DFT results

## NbMo (Cmmm)
RPBE results
computed band gap: 0.0 eV

## demicheleite-(Br) (BiSBr) (Pnma), -4.5% biaxial strain in the (100) plane, other dimensions held
PBE+D3(BJ) results
computed band gap: 1.7 eV
expt.: unstrained BiSBr (Pnma): optical gap = 1.96 eV (optical absorption)

## TiBrCl (P4/nmm)
PBE results
computed band gap: 0.9 eV

## SrBi2O4, isolated sheet, -0.75% in-plane biaxial strain
HSE06@PBE results
computed band gap: 4.1 eV

## ordered Ge0.5Sn0.5O2 (P21/m)
PBEsol results
computed band gap: 1.3 eV

## La2YLuO6 (P3m1), +1% uniaxial strain along [0001], other dimensions held
PBE results
computed band gap: 4.0 eV

## Ge3SiO8 (C2/m), +0.75% uniaxial strain along [100]
PBEsol results
computed band gap: 2.2 eV

## Ca2WTeO8 (I-4)
HSE06@PBE results
computed band gap: 4.8 eV

## W2Mo2S5Se3, isolated sheet, uniaxial strain of +1.2% in the sheet plane, transverse to the shortest primitive vector
r2SCAN results
computed band gap: 1.6 eV

## Na2O (Pn-3m)
HSE06 results
computed band gap: 1.8 eV

## hcp Ag (P63/mmc), -1.5% biaxial strain in the (0001) plane
PBE results
computed band gap: 0.0 eV
expt.: unstrained Ag (Fm-3m): band gap = 0 eV (a metal, no gap)

## LiBS2 (P3m1)
HSE06@PBE results
remark: doubtful: the k-points may have missed a band edge, or a crossing of bands
computed band gap: 1.7 eV

## Pb2Ge2Se2TeS (Pm)
PBE results
computed band gap: 0.5 eV

## 6H-GeC (P63mc), started as P63mc (form 2)
GFN1-xTB (tight binding) results
computed band gap: 3.0 eV

## AlBSb2, isolated sheet
PBE0@PBE results
computed band gap: 2.0 eV

## NaCl-type HfC, under an applied pressure of 10 GPa
PBE results
computed band gap: 0.0 eV

## Sc2Ge2Te5 (P-3m1), under an applied pressure of 2 GPa
PBEsol0 results
computed band gap: 1.5 eV

## wurtzite ZnSe, biaxial ε∥ = +1%, (0001) plane
HSE06@PBE results
computed band gap: 2.4 eV
expt.: unstrained ZnSe (wurtzite, P63mc): band gap = 2.8 eV (300 K, direct)

## LiO (P42/mmc)
r²SCAN+rVV10 results
computed band gap: 0.0 eV
expt.: LiO (P63/mmc): optical gap = 3.0 eV (powder, 295 K, UV/Vis diffuse reflectance)

## half-Heusler HfPdSn
GW (G0W0@PBE) results
computed band gap: 0.7 eV

## CuPt-ordered In0.5Ga0.5P
GW (G0W0@PBE) results
computed band gap: 1.2 eV
expt.: band gap = 1.85 eV (CuPt-ordered, 298 K, ordered alloy, smallest gap observed)

## AlB3N4 (P3m1), biaxial ε∥ = +1%, (11-20) plane
GW (G0W0@PBE) results
computed band gap: 5.0 eV

## corundum-type Ga2O3, under an applied pressure of 2 GPa
PBE0@PBE results
computed band gap: 5.2 eV
expt.: Ga2O3 (α, corundum, R-3c) at ambient pressure: band gap = 5.1 eV

## RuNiCuAl (P4mm), uniaxial strain ε = +1% along [001]
r2SCAN results
computed band gap: 0.0 eV

## K2Li3GaO4 (P21/c), +1.6% biaxial strain in the (001) plane
RPBE results
computed band gap: 3.5 eV

## Sc2YN3 (I4/mmm)
LDA results
computed band gap: 0.0 eV

## ordered Ge0.25Si0.75 (C2/m), uniaxial strain ε = +0.75% along [100]
r²SCAN+rVV10 results
computed band gap: 0.6 eV

## tetragonal BaTiO3, biaxial ε∥ = -3%, (100) plane
GW (G0W0@LDA) results
computed band gap: 3.3 eV
expt.: unstrained BaTiO3 (perovskite, P4mm): band gap = 3.3 eV (approximate)

## MgSiO3 perovskite
HSE06@PBE results
computed band gap: 7.8 eV
expt.: MgSiO3 (enstatite, Pbca): band gap = 8.8 eV (300 K, normal-incidence specular reflectance)

## Ga5P3Sb2 (R3m)
r2SCAN results
computed band gap: 0.0 eV

## Ga2NP (P3m1), under an applied pressure of 10 GPa
PBEsol results
computed band gap: 0.0 eV

## WO2 (P63/mmc)
LDA results
computed band gap: 0.9 eV